First-principles data

WSe3 [P4/ncc, no. 130]
functional: DFT-PBEsol
theoretical smallest direct gap: 0.468 eV

InYAl2N4 [P-42m]
functional: HSE06@PBE
theoretical smallest direct gap: 2.963 eV

Pb2SeTe [P4/mmm, no. 123]
functional: BLYP
theoretical smallest direct gap: 0.311 eV
measured: PbSe0.5Te0.5 (alloy, Fm-3m): band gap = 0.3 eV (300 K, optical gap)

MgSiO3 [R3c]
functional: RPBE
theoretical smallest direct gap: 4.729 eV
measured: MgSiO3 (enstatite, Pbca): band gap = 8.8 eV (300 K, normal-incidence specular reflectance)

SnPbBr4 [P2/m], +1.8% shear strain between [010] and [001]
functional: HSE06@PBE
theoretical smallest direct gap: 2.882 eV

K3CO3F [R-3c], -2% biaxial strain in the (10-10) plane
functional: DFT-PBE
theoretical smallest direct gap: 4.022 eV

t-ZrO2
functional: optB88-vdW
theoretical smallest direct gap: 4.062 eV
measured: ZrO2 (tetragonal, P42/nmc): smallest direct gap = 5.87 eV (film, nanostructure, 5 nm layers in Al2O3 nanolaminate, Al2O3 absorption subtracted, optical transmission and reflection)

Cd4BeTe5 [R3m]
functional: AM05
theoretical smallest direct gap: 0.958 eV